{"compound": "BaMn2Sb2", "space_group": "I4/mmm", "system": "-2.4% uniaxial strain along [110]", "method": "DFT (PBE)", "remark": "not the ground state", "net magnetization [Bohr magnetons per atom]": 1.47}
{"compound": "GaP", "space_group": "R-3m", "system": "-1% biaxial strain in the (11-20) plane", "experiment": "GaP (F-43m): electron mass = 0.25 m_e (n-type, cyclotron mass, B along [100], pulsed-field cyclotron resonance)", "method": "PBE+D4", "remark": "doubtful", "electron effective mass m* [m0]": 0.28}
{"compound": "ordered LiTa0.5Nb0.5O3", "space_group": "No. 148", "system": "at 8 GPa", "method": "DFT (PBE)", "electron effective mass m* [m0]": 0.66}
{"compound": "Pb2ZrSnO6", "space_group": "No. 25", "system": "+1.5% uniaxial strain along [100]", "method": "DFT (PBE)", "average volume per atom [A^3/atom]": 14.7}
{"compound": "CaMgTa2N4", "space_group": "No. 119", "system": "-2.25% biaxial strain in the (001) plane", "method": "DFT (PBE)", "average volume per atom [A^3/atom]": 10.8}
{"compound": "ordered RuGe0.5Si0.5", "space_group": "No. 31", "system": "+0.5% biaxial strain in the (001) plane", "method": "DFT (PBEsol)", "D(E) averaged from about 0.2 eV below to about 0.2 eV above E_F [states/eV per atom]": 0.701, "E_strained − E_unstrained [meV/atom]": 0.674, "direction-averaged in-plane stress σ_ip (positive for tension) [GPa]": 1.762}
{"compound": "Al6MoO12", "space_group": "No. 148", "method": "r2SCAN meta-GGA", "a [angstrom]": 8.590, "c [angstrom]": 8.039, "mass per unit volume [g/cm^3]": 4.362, "average nearest-neighbor distance [angstrom]": 1.863, "minimum distance from O to its nearest neighbors [angstrom]": 1.840, "longest O bond length in the first coordination shell [angstrom]": 2.018}
{"compound": "carbon (C)", "system": "sheet, -1% biaxial strain in its plane", "method": "CHGNet 0.3.0 (machine-learned potential)", "E_strained − E_unstrained [meV/atom]": 6.257, "mean in-plane 2D stress (positive = tensile) [N/m]": -3.866}
{"compound": "ordered Sn0.125Si0.875", "space_group": "No. 215", "system": "-1% biaxial strain in the (001) plane", "method": "GFN1-xTB (tight binding)", "average volume per atom [A^3/atom]": 22.7}
{"compound": "15R-SiC", "space_group": "R3m", "system": "+0.5% uniaxial strain along [0001]", "experiment": "unstrained SiC (P3m1): volume = 10.34 Å³/atom (diffraction)", "method": "PET-OMAD-S (machine-learned potential)", "average volume per atom [A^3/atom]": 10.4}
{"compound": "GeSi2O6", "space_group": "No. 5", "system": "+3% shear strain between [100] and [010]", "method": "DFT (PBE)", "average nearest-neighbor distance [angstrom]": 1.645, "minimum distance from Si to its nearest neighbors [angstrom]": 1.627, "longest Si bond length in the first coordination shell [angstrom]": 1.638}
{"compound": "Sc3CoSi2Ge", "space_group": "Pnma", "method": "DFT (PBE)", "largest atomic spin magnetic moment [μ_B]": 0.000}
{"compound": "Hf2TiNbN4", "space_group": "No. 65", "system": "+0.5% biaxial strain in the (001) plane", "method": "SevenNet-0 (machine-learned potential)", "E_strained − E_unstrained [meV/atom]": 0.671, "direction-averaged in-plane stress σ_ip (positive for tension) [GPa]": 1.937}
{"compound": "ordered ZnSe0.5Te0.5", "space_group": "No. 187", "experiment": "ZnSe0.5Te0.5 (alloy, F-43m): band gap = 2.12 eV", "method": "LDA (VWN)", "theoretical energy band gap [eV]": 0.00}
{"compound": "ordered CdS0.25Se0.5Te0.25", "space_group": "No. 6", "system": "+2% biaxial strain in the (001) plane", "method": "SCAN", "theoretical E_g (direct) [eV]": 0.634}
{"compound": "Nb2WCN2", "space_group": "Pm", "method": "WC", "remark": "doubtful: it includes the strain energy of another functional's geometry", "ΔH_f [eV/atom]": -0.76}
{"compound": "ordered MoS0.25Te1.75", "space_group": "No. 8", "method": "rev-vdW-DF2", "a [angstrom]": 28.59, "b lattice parameter [angstrom]": 3.486, "c [angstrom]": 6.031, "mass per unit volume [g/cm^3]": 7.396, "average nearest-neighbor distance [angstrom]": 2.651, "cell angle beta (conventional cell) [°]": 102.1}
{"compound": "Cd2HgTe3", "space_group": "No. 44", "method": "SevenNet-0 (machine-learned potential)", "compression modulus [GPa]": 34}
{"compound": "Mg2ZnAs2", "space_group": "No. 139", "method": "r2SCAN+D3(BJ)", "average volume per atom [A^3/atom]": 22.6}
{"compound": "YLaAl2O6", "space_group": "No. 164", "method": "MACE-MPA-0 (machine-learned potential)", "remark": "without LO-TO splitting", "highest optical phonon frequency at Γ [1/cm]": 840}
{"compound": "cubic strontium titanium oxide", "space_group": "No. 221", "system": "-1% biaxial strain in the (110) plane", "experiment": "unstrained SrTiO3 (cubic perovskite, Pm-3m): smallest direct gap = 3.77 eV (single crystal, 300 K, spectroscopic ellipsometry)", "method": "GW (G0W0@PBE)", "theoretical E_g (direct) [eV]": 3.545}
{"compound": "ordered InSe0.5S0.5", "space_group": "No. 187", "method": "PET-MAD-S 1.6+D3(BJ) (machine-learned potential)", "average volume per atom [A^3/atom]": 27.7}
{"compound": "AlGaCO", "space_group": "No. 160", "system": "at 20 GPa", "method": "PET-MAD-S 1.6 (machine-learned potential)", "average volume per atom [A^3/atom]": 10.6}
{"compound": "WMo2GeSi5", "space_group": "No. 8", "system": "-2.4% uniaxial strain along [010]", "method": "r2SCAN meta-GGA", "longest Ge bond length in the first coordination shell [angstrom]": 2.671, "mean lateral strain ε_lat [%]": 0.351}
{"compound": "ordered HfSe0.5Te1.5", "space_group": "No. 156", "system": "on the lattice of W2SeTe3", "method": "optB88-vdW", "D(E) averaged from about 0.2 eV below to about 0.2 eV above E_F [states/eV per atom]": 0.755}
{"compound": "NBT (NaBiTi2O6)", "space_group": "No. 99", "system": "at 4 GPa", "method": "DFT-LDA", "remark": "doubtful", "harmonic mean of the directional hole effective masses [m0]": 1.519}
{"compound": "MgZn2O3", "space_group": "No. 44", "method": "DFT (PBE)", "electron effective mass m* [m0]": 0.23}
{"compound": "hexagonal titanium diboride", "method": "revPBE", "D(E) averaged from about 0.2 eV below to about 0.2 eV above E_F [states/eV per atom]": 0.130}
{"compound": "Fe3Co2Pd2", "space_group": "No. 160", "system": "-3.6% uniaxial strain along [0001]", "method": "EAM (force field)", "average volume per atom [A^3/atom]": 12.3}
{"compound": "Na4TeO5", "space_group": "No. 2", "system": "at 12 GPa", "method": "HSE06@PBE", "theoretical energy band gap [eV]": 4.25}
{"compound": "ZrAg", "space_group": "No. 166", "method": "DFT (PBEsol)", "ΔH_f [eV/atom]": 0.07}
{"compound": "SnSi5C3Ge3", "space_group": "No. 156", "system": "-0.5% uniaxial strain along [0001]", "method": "DFT (PBE)", "mean lateral strain ε_lat [%]": 0.090}